{"formula": "Nb3Ru4Cu", "sg": "I4/mmm", "xc": "r²SCAN+rVV10+SOC", "mean density of states in a window of roughly ±0.2 eV centred on E_F [states/eV per atom]": 0.288}
{"formula": "AuCu2(1 1 0) surface", "sg": "I4/mmm", "case": "4.3 Å film", "xc": "EAM (force field)", "surface formation energy [J/m²]": 1.36}
{"formula": "YScAs(1 0 1) surface", "sg": "P4/nmm", "case": "14.4 Å film", "xc": "r²SCAN+SOC", "work function φ [eV]": 2.84}
{"formula": "ScHf2NbO8", "sg": "C2", "case": "F-for-O substitution (4-fold site), 1 in 16", "xc": "r²SCAN", "calculated largest E_g near the Fermi energy [eV]": 2.851, "calculated E_gap (HOMO-LUMO) [eV]": 0.383}
{"formula": "LaPdGe2Si", "case": "thin (100)-oriented layer, about 11 Å thick (on the ordered crystal's own axes)", "xc": "PBEsol", "mean density of states in a window of roughly ±0.2 eV centred on E_F [states/eV per atom]": 0.412}
{"formula": "ytterbium trifluoride", "sg": "Pnma", "case": "Br-for-F substitution (2-fold site), 1 in 24", "xc": "PBEsol", "remark": "doubtful", "substitution energy [eV]": 3.47}
{"formula": "TiMoC", "sg": "R3m", "case": "(11-20) surface, 6.0 Å film", "xc": "MS-PBEl", "work function φ [eV]": 3.21}
{"formula": "KHgC3N3S3", "sg": "P21/m", "xc": "r²SCAN", "a [Å]": 11.04, "b [Å]": 4.073, "unit cell dimension c [Å]": 11.39, "lab value": "a = 11.273, b = 4.077, c = 10.976 Å (single crystal, 293 K, single-crystal X-ray diffraction, on the paper's own axes)"}
{"formula": "SrAg3Ga", "sg": "I4mm", "xc": "LDA", "mean density of states in a window of roughly ±0.2 eV centred on E_F [states/eV per atom]": 0.463}
{"formula": "AuCu3(1 0 0) surface", "sg": "I4/mmm", "case": "5.6 Å film", "xc": "HSE06", "work function φ [eV]": 4.52}
{"formula": "Zr3Ir2NiZnAl2", "sg": "Amm2", "xc": "PBEsol", "mean density of states in a window of roughly ±0.2 eV centred on E_F [states/eV per atom]": 0.599, "polycrystalline shear modulus in the Voigt-Reuss-Hill approximation [GPa]": 65.35, "Hill Young's modulus E_H [GPa]": 173.3, "Poisson's ratio (Hill)": 0.326, "speed of sound (longitudinal, polycrystalline) [km/s]": 5.185, "transverse elastic wave velocity in the polycrystal [km/s]": 2.633}
{"formula": "In2Ga5P2As5", "sg": "Imm2", "xc": "rev-vdW-DF2", "calculated E_gap (HOMO-LUMO) [eV]": 0.200}
{"formula": "Nb5Se4", "sg": "I4/m", "case": "Re-for-Nb substitution (7-fold site), 1 in 15", "xc": "GFN1-xTB (tight binding)", "mean density of states in a window of roughly ±0.4 eV centred on E_F [states/eV per atom]": 1.646}
{"formula": "Pt3AuSb8", "sg": "R-3", "xc": "PBEsol", "remark": "without LO-TO splitting", "top zone-centre optical mode [cm^-1]": 188}
{"formula": "KMo2O2Cl7", "sg": "C2/c", "case": "S-for-Cl substitution (site 4 of 4), 1 in 14", "xc": "PBEsol", "substitution energy [eV]": 1.22}
{"formula": "Ca3PtZn3", "sg": "P-1", "case": "Ag-for-Pt substitution, 1 in 4", "xc": "r²SCAN", "substitution energy [eV]": 1.75}